PbZnTe2 [R3m] by PET-OMAD-S (machine-learned potential) -> volume 35.7 Å³ per atom
CrAlO2Cl2 [Pmm2] by DFT-HSE06 -> largest spin moment on one atom 2.930 μB
PbGe3 [P3m1] by DFT-PBEsol -> density of states within about 0.2 eV of the Fermi level 0.204 states/eV per atom, mean Fermi velocity 4.233 10⁵ m/s
alpha-SnO, +1.2% biaxial strain in the (001) plane by optB88-vdW -> theoretical band gap 0.63 eV [experiment: unstrained SnO (P4/nmm): band gap = 0.7 eV]
Ga2AlBAs4 [P3m1] by DFT-HSE06 -> theoretical smallest direct gap 0.603 eV
PbO, 2D slab by GLLB-SC -> hole mass (harmonic mean over directions) 1.975 m_e
ordered Al0.75In0.25N [Cm], +1.5% uniaxial strain along [010], other dimensions held by vdW-DF-C09 -> theoretical band gap 2.39 eV
Ir2CoAl3 [C2/m], +1.2% uniaxial strain along [010] by DFT-r2SCAN -> largest spin moment on one atom 0.897 μB
CaCoNiBi2 [I-4m2] by DFT-PBEsol -> theoretical band gap 0.00 eV
FeCoNi2 [R-3m] by DFT-PBEsol -> volume 10.6 Å³ per atom
TiVO4 [P-42_1m], -3% uniaxial strain along [001], other dimensions held by DFT-r2SCAN -> net magnetic moment 0.17 μB per atom
ZrRuC [P-62m], -1.2% biaxial strain in the (11-20) plane by DFT-PBE -> density of states within about 0.2 eV of the Fermi level 0.516 states/eV per atom, energy relative to the unstrained cell 5.551 meV/atom, mean in-plane stress, positive in tension -5.471 GPa
Mg3PAs [Cmme], +2.4% uniaxial strain along [001] by optB88-vdW -> volume 23.7 Å³ per atom
ordered Zr0.5Ti0.5C [P4/mmm] by PET-MAD-S 1.6 (machine-learned potential) -> volume 11.8 Å³ per atom
PbSbAsO6 [P312], +2.4% biaxial strain in the (0001) plane by DFT-HSE06 -> theoretical smallest direct gap 3.215 eV
Mg2CdO3 [C2/m], +0.75% biaxial strain in the (100) plane by DFT-PBEsol -> theoretical band gap 1.87 eV